Calculated properties

Crystal	Symmetry	Case	Theory	Result	lab value
Sr(NO3)2	Pa-3	-	vdW-DF-cx	lattice constant a 7.770 Å	a = 7.781 Å (293 K, diffraction)
Fe2 Ge3	P-4c2	-	revPBE+D3	spin moment of Fe 0.00 μB	-
Ge3 Na1 P3	Pmc2_1	on the r2SCAN structure	HSE06	calculated band gap 1.80 eV	band gap = 2.06 eV (powder, diffuse reflectance)
chalcopyrite silver aluminium sulfide	I-42d	-	r2SCAN0	volume 21.2 Å³/atom	volume = 20.80 Å³/atom (diffraction)